PET-OMat-S (machine-learned potential) gives PtAl₇ (C2/m, monoclinic) an atomic volume of 15.8 Å³/atom. BEEF-vdW gives Ni₃In₂Sn (R32, rhombohedral) an atomic volume of 18.2 Å³/atom. r2SCAN+SOC gives Na₂Sb₂STe₂Se (P1, triclinic) an atomic volume of 30.9 Å³/atom. TPSS gives LaAlSe2 (P21/m) an atomic volume of 24.3 Å³/atom. r2SCAN meta-GGA gives HgZn3S3Te (R3m) (-1.6% uniaxial strain along [1-100]) an atomic volume of 22.9 Å³/atom. r2SCAN meta-GGA predicts that CsYSTe (R3m, rhombohedral) has an atomic volume of 34.1 Å³/atom. GGA-PBEsol predicts that NaAgAl₂S₄ (I4̄, tetragonal) (remark: doubtful: two programs disagree under PBEsol) has an atomic volume of 21.6 Å³/atom. r2SCAN meta-GGA gives C54 TiSi₂ (Fddd, orthorhombic) (-3.6% (001) biaxial strain) an atomic volume of 13.1 Å³/atom. In experiments on unstrained TiSi2 (Fddd), the volume is 14.14 Å³/atom (diffraction). OFR2 predicts that Au₅Pb (R32, rhombohedral) has an atomic volume of 18.7 Å³/atom. PET-OMAD-S (machine-learned potential) gives HfZrO₄ (P4̄m2, tetragonal) (1/1 superlattice) an atomic volume of 11.0 Å³/atom. HSE06 hybrid DFT predicts that CuHg₂GaTe₂S₂ (P1, triclinic) has an atomic volume of 26.3 Å³/atom. OFR2 predicts that Lu₃ScB₈ (P6/mmm, hexagonal) has an atomic volume of 10.8 Å³/atom. DFT-LDA predicts that Ag₂Ga₂GeO₆ (C2/m, monoclinic) (at a pressure of 3 GPa) has an atomic volume of 12.1 Å³/atom. optB88-vdW gives RhCu (Pm-3m) an atomic volume of 13.3 Å³/atom. r2SCAN+D3(BJ) gives 3R-WS₂ (+4.5% (0001) biaxial strain) an atomic volume of 19.2 Å³/atom. Measurements on unstrained WS2 (R3m) find a volume of 17.74 Å³/atom (diffraction). PET-OMat-S (machine-learned potential) predicts that Nb₂Cr₃Mo (R3̄m, rhombohedral) (-0.5% (0001) biaxial strain) has an atomic volume of 14.8 Å³/atom. GGA-PBEsol predicts that SrYAl4 (F-43m) has an atomic volume of 21.2 Å³/atom. MACE-MPA-0 (machine-learned potential) predicts that CsLiCd₃O₄ (Cm, monoclinic) has an atomic volume of 17.0 Å³/atom. HSEsol+SOC predicts that Ca₂PdZn₃ (R3̄m, rhombohedral) has an atomic volume of 19.1 Å³/atom. HISS+SOC predicts that CoPdP (P4/nmm, tetragonal) has an atomic volume of 12.0 Å³/atom. HSE12s predicts that Pd₄InGaAl₄ (C2/m, monoclinic) has an atomic volume of 16.7 Å³/atom. HSE06 hybrid DFT predicts that KRbLaYTe4 (P2/m) (+1.6% biaxial strain in the (001) plane) has an atomic volume of 39.4 Å³/atom. HSEsol predicts that metacinnabar (HgS) (-1% uniaxial strain parallel to [001]) has an atomic volume of 25.1 Å³/atom. When unstrained HgS (F-43m) is measured, the volume is 25.05 Å³/atom (diffraction). HISS predicts that Cu2Hg2Sc2TeS5 (P1) has an atomic volume of 23.9 Å³/atom.